DFT results

DFT-PBEsol predicts that the (11-20) HfC surface (#186) (9.5 Å thick film) has a mean nearest-neighbour distance of 2.158 Å, a slab thickness between the outermost nuclei of 7.660 Å and a minimum nearest-neighbour distance of 2.133 Å.
PBE+D3(BJ) gives CuNi3I8 (C2/m) a total magnetic moment per atom of 0.4 μ_B/atom.
optB88-vdW gives alpha-quartz GeO₂ an atomic volume of 14 Å³/atom. Experiment gives it a volume of 13.54 Å³/atom (298 K, diffraction).
rev-vdW-DF2 predicts that an ultrathin sheet of CdMnCl₄ (#10) (layer number N = 1) has a VBM depth below vacuum of 6.6 eV.
MACE-MPA-0 (machine-learned potential) predicts that the (110) cubic VFeSb surface (10.2 Å thick film) has an E_surf of 1.3 J m⁻².
optB88-vdW predicts that a V_Rb (q = 0) center in RbAu₃O₂ (#164) (36-atom host supercell, chemical potentials taken from the elemental phases) (remark: doubtful: it includes the strain energy of another functional's geometry) has a defect formation energy of 3.4 eV.
DFT-PBEsol gives WMoCuAl5 (P4/mmm) an a-axis length of 3.758 Å and a unit cell dimension c of 8.188 Å.
DFT-PBEsol gives the (0001) hexagonal Na₃Bi surface (#194) (14.4 Å thick film) a VBM depth below vacuum of 2.8 eV.
PET-OMat-S+D3(BJ) (machine-learned potential) gives In₃Al₂P₄Sb (#8) a bulk modulus B of 65 GPa.
r2SCAN+D3(BJ) predicts that ZrSeS₂ (#6) has a formation energy from the elements of -1.4 eV atom⁻¹.
HSE03 predicts that a V_Li (q = 0) center in LiAlO₂ (#92) (32-atom simulation cell) has a theoretical widest DOS gap near the Fermi level EF of 5.766 eV, a theoretical HOMO-LUMO gap of 0.033 eV, a net magnetic moment of the simulation cell (spin only) of 1 μB and a maximum local spin moment of 0.234 μB.
PET-MAD-S 1.6+D3(BJ) (machine-learned potential) predicts that a sheet of Janus SnSSe (P3m1) (2 layers) has an energy of cleavage of 0.3 J m⁻².